Simulation summary

compound	symmetry	system	functional	remark	result	experiment
FeVNb	Imma	-	MACE-MPA-0 (machine-learned potential)	-	lowest optical phonon at the zone centre (negative if imaginary) 108.4 cm⁻¹	-
CuRhMo	Imm2	-	HSE06 hybrid DFT	without LO-TO splitting	highest zone-center phonon 252 cm⁻¹	-
Mo2ZrTaP4	Pmm2	with the lattice vectors of TaNbMo2P4	r2SCAN meta-GGA	-	mean distance to the nearest neighbour 2.465 Å; mean distance from the Zr site to its 6 nearest neighbours 2.541 Å	-
ZnCd2SeTe2	P3m1	-	DFT (PBEsol)	-	bulk modulus 47 GPa	-
HfAlNaO4	I-4	-	HSE06 hybrid DFT	-	computed band gap 5.71 eV	-
ZnRbSb	P6_3/mmc	-	RS-DDH+SOC	-	computed smallest direct gap 0.906 eV	-
GeH3Cl	Cmc2_1	external pressure of 6 GPa	rev-vdW-DF2	-	computed band gap 4.25 eV	-
GdTeCl	P4/nmm	-	WC	doubtful: the gap is so narrow that the bands may be inverted	electron effective mass 0.62 electron masses	-
SnPb2GeAs4	I-4	-	DFT-LDA	doubtful: it includes the strain energy of another functional's geometry	formation energy 0.15 eV per atom	-
Cu2Mo	I4/mmm	-	PET-OMat-S (machine-learned potential)	-	formation energy 0.17 eV per atom	-
Mo2MgS4	Fd-3m	-	PBEsol+SOC	-	density of states within about 0.4 eV of the Fermi level 1.008 states/eV per atom	-
CdAg2Se4	I4_1/a	-	DFT (PBEsol)	-	bulk modulus 56 GPa	-
AlNb2	I4/mmm	-	DFT-LDA	-	volume 16.7 Å³ per atom	-
BiGaSO6	P312	-	optB86b-vdW	-	volume 11.4 Å³ per atom	-
Zn2Li2RbCsO4	C222	+2% axial strain in the [001] direction	optB88-vdW	-	computed band gap 2.39 eV	-
HgPt2Fe	P4/mmm	with the lattice vectors of FePt2Zn	SOGGA	-	magnetic moment 0.84 μB per atom	-
HfNbCGa	P6_3mc	with the lattice vectors of HfNbCSn	HSE06 hybrid DFT	-	computed band gap 0.00 eV	-
MoWS4	P-6m2	-2% axial strain in the [11-20] direction	GFN1-xTB (tight binding)	doubtful: it relaxed to a cell whose proportions differ from the given one's by over 8%	volume 17.1 Å³ per atom	-
Al4MgAs4Se	R3m	with the lattice vectors of CdAl4As4Se	r2SCAN meta-GGA	-	computed smallest direct gap 2.106 eV	-
In4Ag4Ti3Zr	P-43m	-	PET-MAD-S 1.6 (machine-learned potential)	-	formation energy 0.07 eV per atom	-
VTi3C2Ge2	P3m1	-	HSE06 hybrid DFT	without LO-TO splitting	highest zone-center phonon 670 cm⁻¹	-
Be5STe4	R3m	-	r2SCAN meta-GGA	-	lowest optical phonon at the zone centre (negative if imaginary) 49.99 cm⁻¹	-
scheelite VScO4	-	biaxially strained by +1.5% in the (001) plane, cell otherwise fixed	DFT (PBEsol)	-	lowest optical phonon at the zone centre (negative if imaginary) 171.0 cm⁻¹; mean electronic relative permittivity 6.100; long-wavelength refractive index (mean over directions) 2.470; birefringence (extraordinary less ordinary index) -0.175	-
AlNiMn	P4/nmm	-	HSE06 hybrid DFT	-	bulk modulus 191 GPa	-
hexagonal LiO	-	-1.5% axial strain in the [11-20] direction	HSE06 hybrid DFT	-	computed smallest direct gap 4.178 eV	unstrained LiO (P63/mmc): optical gap = 3.0 eV (powder, 295 K, UV/Vis diffuse reflectance)
Tl4GeBi2S	I-42m	-	r²SCAN+D3(BJ)-ATM	-	volume 35.2 Å³ per atom	-
AgCuCdSiSe4	I-4	+3.6% uniaxial strain along [110], other dimensions held	DFT (PBEsol)	without LO-TO splitting	highest zone-center phonon 376 cm⁻¹	-
Cs2GeCl5Br	I4mm	-	PBEsol+D3	-	formation energy -1.87 eV per atom	-
Al3Cu2	P-3m1	-	DFT (PBEsol)	-	density of states within about 0.2 eV of the Fermi level 0.258 states/eV per atom	-
YAcNa2Te4	P2/m	-	r2SCAN meta-GGA	-	static dielectric constant 14.6	-
AlGa3SeTeS4	Cm	-	HSE06 hybrid DFT	-	computed band gap 0.52 eV	-
GaPdRuTi	I-4m2	-	DFT (PBEsol)	-	elastic Debye temperature 409.8 K	-